According to r2SCAN, TiCrN2(110) surface [P4/mmm] (thickness t = 8.4 Å) has a N(E) within ~0.2 eV of E_F of 0.287 states/eV per atom, a spin polarisation near the Fermi level of 15.91 % and a largest single-site spin moment (m_max) of 2.975 μB.

At the PBEsol level, FeTeS [Pmn21] shows a bulk modulus K of 133 GPa.

According to r2SCAN, a neutral B vacancy (next to 6 B) in B6P [R-3m] (28-atom cell, P-rich) (remark: doubtful: it includes the strain energy of another functional's geometry) has a defect formation energy of 4.75 eV.

At the rev-vdW-DF2 level, tin(II) oxide [Pmn21] shows a lattice parameter along the a axis of 3.365 angstrom, a b lattice parameter of 5.862 angstrom, a length of lattice vector c of 3.860 angstrom, a density of 5.876 g/cm³, a mean NN distance of 2.149 angstrom and an average layer-to-layer distance of 5.862 angstrom. Experimentally, SnO (cubic or tetragonal) has a density of 6.446 g/cm³.

According to PBEsol, a neutral Cd-on-Pt antisite in CdPtF6 [R-3] (32 atoms/cell) (remark: doubtful: the moment doesn't fit the electron count, so bands are partly filled on this k-mesh) has a calculated max. energy gap near E_F of 1.987 eV and a calculated energy gap between occupied and unoccupied states of 0.000 eV.

According to PBE, Cu3Au-type HfRh3 has a calculated band-gap energy of 0.00 eV. Experiment gives HfRh3 (Pm-3m) a band gap of 0 eV (Cu3Au type, a metal, no gap).

According to PBE, Li2AgSn [F-43m] has a N(E) within ~0.2 eV of E_F of 0.274 states/eV per atom and a mean carrier speed at the Fermi energy of 9.865 10⁵ m/s.

At the PBEsol level, Hg substituting for Ga (6-fold site) in In2Ga2GeO8 [P1] (1 in 4) shows a lattice parameter along the a axis of 3.294 angstrom, a b lattice parameter of 6.540 angstrom, a length of lattice vector c of 7.986 angstrom, an avg. dopant–NN distance (6 neighbors) of 2.324 angstrom and a relative change in mean atomic volume of 2.976 %.

At the PBE level, a freestanding sheet of InGa3Se2S2 [Pm] (number of layers: 2) shows an IP of 5.53 eV.

At the SevenNet-l3i5 (machine-learned potential) level, an As-on-Si substitution (next to 2 Mo, 5 Si and 3 W) in W2MoSi6 [C2/m] (substitution level 1/30) shows a ΔE_sub of 1.26 eV.

At the SCAN level, Cs4HFI2 [Cmmm] (remark: doubtful) shows a harmonic mean of the directional hole effective masses of 6.293 m0.

According to r2SCAN, TaVN2(100) surface [Imm2] (thickness t = 5.7 Å) (remark: doubtful: it includes the strain energy of another functional's geometry) has a specific surface energy of 3.38 J m⁻².

According to PBEsol, a neutral C vacancy (site 2 of 6) in SnSi5C6 [P3m1] (48-atom cell) has a mean outward displacement of first-shell atoms from the defect site of 0.044 angstrom and a displacement d_max of the most displaced host atom of 0.090 angstrom.

At the PBEsol level, PtFeCoNi5 [Immm] shows a net spin moment of 0.99 μB per atom.

According to PBE, BaSiN2(001) surface [Cmce] (thickness t = 3.8 Å) has a specific surface energy of 1.08 J m⁻².

According to RPBE, Hg substituting for Al in Ga3AlAs4 [P3m1] (1 in 4) (remark: doubtful: it includes the strain energy of another functional's geometry) has a ΔE_sub of 1.54 eV.

At the HSE06@PBE level, LuYO3(11-20) surface [P3m1] (thickness t = 7.2 Å) shows an IP of 5.79 eV.

According to PBEsol, Cd8Zn4Se5S3Te4 [P1] has an average bond length from S to its 4 closest atoms of 2.489 angstrom.

At the PET-MAD-S 1.6 (machine-learned potential) level, K4PtPd [R-3m] shows an atomic volume of 36.6 A^3/atom.

According to SevenNet-0 (machine-learned potential), TaMoN [P4/nmm] has a heat of formation of -0.84 eV atom⁻¹.

According to LDA, a freestanding sheet of alpha-molybdic anhydride (1-layer slab) has an EA of 7.12 eV. Experiment gives MoO3 (Pnma) an electron affinity of 6.4 eV.

At the PBEsol level, a Pb-on-Na substitution in NaIO2F2 [Cmcm] (substitution level 1/4) shows a calculated max. energy gap near E_F of 2.218 eV and a calculated energy gap between occupied and unoccupied states of 0.000 eV.

At the HSE06@PBE level, trirutile-type magnesium ditantalate(001) surface (thickness t = 9.3 Å) shows a calculated band-gap energy of 4.61 eV. In the lab, MgTa2O6 (P42/mnm) shows an optical gap of 4.28 eV (at an unstated temperature, from the absorption edge in transmission, on a single crystal).

According to vdW-DF, a (0001) film of Ru (about 8 Å thick) has a N(E) within ~0.2 eV of E_F of 1.233 states/eV per atom.

According to PBE+D3(BJ), Ga substituting for W in WSe2 [P63/mmc] (under -4.5% of biaxial strain in the (0001) plane, 1 in 8) has a lattice parameter along the a axis of 3.133 angstrom, a length of lattice vector c of 13.40 angstrom, an avg. dopant–NN distance (6 neighbors) of 2.626 angstrom and a relative change in mean atomic volume of 2.897 %.

According to HSE06, a P-on-O substitution (next to 3 Cd and 3 Mg) in Mg2CdO3 [P-3m1] (substitution level 1/12) has a calculated energy gap between occupied and unoccupied states of 0.000 eV.

At the PET-OMat-S (machine-learned potential) level, TaWMo(11-20) surface [P3m1] (thickness t = 6.8 Å) shows a specific surface energy of 2.86 J m⁻².

At the PBEsol level, a (111)-oriented surface of vacancy-ordered double perovskite rubidium hexachloropalladate(IV) (thickness t = 17.1 Å) shows a calculated minimum direct energy gap of 1.301 eV.

At the r2SCAN level, WRuO4(100) surface [Cmmm] (thickness t = 13.5 Å) (remark: doubtful: it includes the strain energy of another functional's geometry) shows a specific surface energy of 1.46 J m⁻².

At the PBEsol level, the (11-20) surface of ScInO3 [R3c] (5.4 Å film) shows an EA of 4.51 eV.

According to PBE, YInSc2Al2N6 [C2] has a lattice parameter along the a axis of 5.551 angstrom, a b lattice parameter of 9.535 angstrom, a length of lattice vector c of 5.548 angstrom, a density of 5.232 g/cm³, a mean NN distance of 2.141 angstrom and an average bond length from Al to its 6 closest atoms of 2.176 angstrom.

According to PBE, MgPb [R-3m] has a N(E) within ~0.2 eV of E_F of 0.315 states/eV per atom and a mean carrier speed at the Fermi energy of 11.68 10⁵ m/s.